Computed values

* C14 ZrAl2: optB86b-vdW formation energy per atom -0.55 eV atom⁻¹; vs experiment: formation enthalpy -168.9 kJ/mol (C14 Laves, MgZn2 type (hP12), 298 K, solution calorimetry in liquid Al)
* Ti2AlC MAX phase: PBE+D3 formation energy per atom -0.72 eV atom⁻¹